Benchmark for Sm3CoGaS7 (P63)

Lattice constant a. Calculations give 9.702 Å with DFT (PBE). Measurements give 9.728 Å (powder XRD).

Lattice constant c. Calculations give 6.223 Å with DFT (PBE). Measurements give 6.082 Å (powder XRD).